Formula & Symmetry & System & Method & Remark & Result & experiment \\
\hline
LiNb₂O₅ & Pmmn, #59 & (010) facet, 12.1 Å film & DFT (PBE) & - & DOS within ~0.2 eV of EF 0.222 states/eV per atom & - \\
MoSe₂Te₂Ti & - & nanosheet & hybrid DFT (HSE06) & - & CBM depth below vacuum 5.02 eV & - \\
AgAl₂Cu & P6̄m2, #187 & (112̄0) facet, 5.7 Å film & DFT (PBEsol) & - & mean nearest-neighbour distance 2.491 Å; vertical distance between the film's topmost and bottommost nuclei 4.284 Å; closest atom–atom distance 2.437 Å & - \\
ordered W₀.₅Mo₀.₅N & P3m1, #156 & (112̄0) facet, 4.2 Å film & DFT (PBE) & - & DOS within ~0.2 eV of EF 0.456 states/eV per atom & - \\
CrHfN₄Zr₂ & R3m, #160 & Co replacing Cr, 1 in 4 & DFT (PBE) & doubtful & cell length a 3.204 Å; unit cell dimension c 30.31 Å; average distance from the impurity site to the 6 nearest atoms 2.231 Å; per-atom volume change ΔV/V0 0.610 % & - \\
As₃RbZn₄ & P4/mmm, #123 & - & DFT (PBE) & - & cell length a 4.218 Å; unit cell dimension c 10.49 Å & a = 4.171, c = 10.355 Å (200 K, diffraction) \\
SSeW & P6̄m2, #187 & Br replacing Se (site 2 of 2), 1 in 16 & r2SCAN+D3(BJ) & - & cell length a 3.225 Å; unit cell dimension c 25.66 Å; average distance from the impurity site to the 3 nearest atoms 2.633 Å; per-atom volume change ΔV/V0 0.283 % & - \\
C₅Ge & P3m1, #156 & (112̄0) facet, 4.1 Å film & SCAN & - & electron work function 5.34 eV & - \\
MoSeTe & Pmma & - & HSE06@PBE & - & calculated Eg 1.00 eV & - \\
BiS₄Ta & P6̄m2, #187 & Ge replacing Bi, 1 in 4 & PBE+D3(BJ) & - & cell length a 3.437 Å; unit cell dimension c 12.17 Å; average distance from the impurity site to the 6 nearest atoms 2.448 Å; per-atom volume change ΔV/V0 -2.370 % & - \\
ordered Hf₀.₅Ti₀.₅SiTe₄ & - & nanosheet & PBEsol0 & - & VBM depth below vacuum 5.44 eV & - \\
C40 chromium disilicide & P6₂22, #180 & (0001) facet, 6.3 Å film & DFT (PBEsol) & - & surface formation energy 2.15 J m⁻² & - \\
Pd₂Pt & I4/mmm, #139 & (001) facet, 11.9 Å film & DFT (PBEsol) & doubtful: it includes the strain energy of another functional's geometry & surface formation energy 1.92 J m⁻² & - \\
Li2HfWO6 & R3 & Pb substituting for Li (3-fold site), 1 in 8 & DFT (PBE) & - & cell length a 5.364 Å; unit cell dimension c 13.91 Å; average distance from the impurity site to the 3 nearest atoms 2.364 Å; per-atom volume change ΔV/V0 5.614 % & - \\
Cd₅HgS₆ & Cm, #8 & (010) facet, 12.6 Å film & Stillinger-Weber (force field) & - & surface formation energy 0.92 J m⁻² & - \\
SrSi2 & - & (11-20) film, about 10 Å thick & DFT (PBE) & - & electron work function 3.48 eV & - \\